Computed values

| Formula | Symmetry | System | experiment | Functional | Remark | Result |
|---|---|---|---|---|---|---|
| La₃IrIn₃Sn₂ | P31m | V_In⁰, 27 atoms per supercell | - | r2SCAN | - | density of electronic states g(E) within roughly 0.4 eV on either side of the Fermi level 0.403 states/eV per atom |
| Nb3MnS6 | P6322 | - | - | r2SCAN | - | density of electronic states g(E) within roughly 0.4 eV on either side of the Fermi level 0.345 states/eV per atom; spin polarization P close to the Fermi level 47.35 %; maximum local spin moment 4.243 μB |
| KZrSe₂F(010) slab | P2₁/m | t_film = 3.8 Å | - | PBEsol | - | surface energy 0.40 J/m^2 |
| Ba₂Pd₄Zn₃Ga | P4̄m2 | Ga_Zn⁰ (4-fold site), 30-site supercell, all Δμ = 0 relative to the elemental phases | - | r2SCAN | - | E_form -0.26 eV |
| La₂Co₂GeSi | P4mm | - | - | LDA | - | density of electronic states g(E) within roughly 0.4 eV on either side of the Fermi level 0.824 states/eV per atom; spin polarization P close to the Fermi level 3.36 %; maximum local spin moment 0.447 μB |
| In3Ga2P5 | C2 | Ge substituting for P (site 1 of 3), 1 in 15 | - | r2SCAN | - | length of lattice vector a 12.80 Å; b-axis length 5.717 Å; lattice constant c 9.058 Å; average distance from the impurity site to the 4 nearest atoms 2.509 Å; relative change in mean atomic volume 0.866 % |
| Ga3Al3P2As4 | Pmm2 | Ge substituting for Ga (next to 3 As and 1 P), 1 in 6 | - | r2SCAN | - | ΔE_sub 1.81 eV |
| Pb₄SnS₅(112̄0) slab | R3̄m | t_film = 8.3 Å | bulk Pb0.8Sn0.2S (alloy, Pnma): band gap 1.22 eV (295 K, diffuse reflectance) | PBEsol | - | computed VBM–CBM gap 1.01 eV |
| Hf₃SnSe₆Te₂ | Cm | - | - | HSE06+D3(BJ) | - | computed VBM–CBM gap 0.00 eV |
| TiIrO4 | Pmn21 | (100) surface, 9.2 Å film | - | r2SCAN | - | vacuum work function 5.35 eV |
| Cs₃RbNa₂As₂(112̄0) slab | P3m1 | t_film = 8.1 Å | - | MS-B86bl | - | EA 1.81 eV |
| Ge₅Si₉C₂ | Pm | - | - | HSE06 | - | computed ε(lowest unoccupied) − ε(highest occupied) 0.119 eV |
| Mg5RhIn2 | Amm2 | - | - | SCAN+rVV10 | doubtful: it includes the strain energy of another functional's geometry | mixing enthalpy with respect to P63/mmc Rh₃In and P63/mmc Mg₃In -117.5 meV/atom |
| W2Mo2GeSi7 | P4mm | neutral Ge-on-Mo antisite (next to 10 Si), 48-atom cell | - | r2SCAN | - | avg. 1NN radial relaxation around the defect (+ outward, − inward) 0.074 Å; maximum atomic displacement in the host lattice 0.079 Å |
| CaZrP | P4/nmm | (100) surface, 14.4 Å film | - | MGGAC | - | vacuum work function 3.61 eV |
| RuCo₂Al₃(110) slab | P4/mmm | t_film = 4.1 Å | - | HSE12 | doubtful: the cells may be in different spin or electronic states, so their differences needn't come from the stated change | vacuum work function 4.66 eV |
| HfZr₃C₂ | P3̄m1 | - | - | vdW-DF-cx | - | density of electronic states g(E) within roughly 0.4 eV on either side of the Fermi level 0.806 states/eV per atom |
| Ru₃Pt₂Ag(010) slab | Cm | t_film = 8.1 Å | - | mBEEF | - | vacuum work function 4.68 eV |
| Zn₃AsBr₂I | Pm | V_Zn⁰ (next to 1 As and 3 Br), 28-site supercell, all Δμ = 0 relative to the elemental phases | - | r²SCAN+D4 | - | E_form 2.45 eV |
| InSnTe | - | Ga_Sn in a sheet, substitution level 1/8 | - | r2SCAN | - | ΔE_sub 0.19 eV |
| Y6Ge2BiTe3 | C2/m | neutral Bi-on-Ge antisite, 36-atom cell | - | r2SCAN | - | avg. 1NN radial relaxation around the defect (+ outward, − inward) 0.169 Å; maximum atomic displacement in the host lattice 0.227 Å |
| ZrMoGe(100) slab | Pnma | t_film = 7.0 Å | - | PBEsol | - | vacuum work function 3.09 eV |
| fergusonite lutetium orthoniobate | - | Dy_Lu, x_Dy = 25% | - | DSH | doubtful | computed largest energy gap near the Fermi level 6.207 eV |
| YNb2Ru3 | P4/mmm | - | - | PET-OMAD-S (machine-learned potential) | - | elastic tensor component C44 51.11 GPa; νH 0.323; speed of sound (longitudinal, polycrystalline) 5.123 km s⁻¹; transverse sound velocity vt of the polycrystalline aggregate 2.620 km s⁻¹; Debye temperature from elastic wave velocities 341.4 K |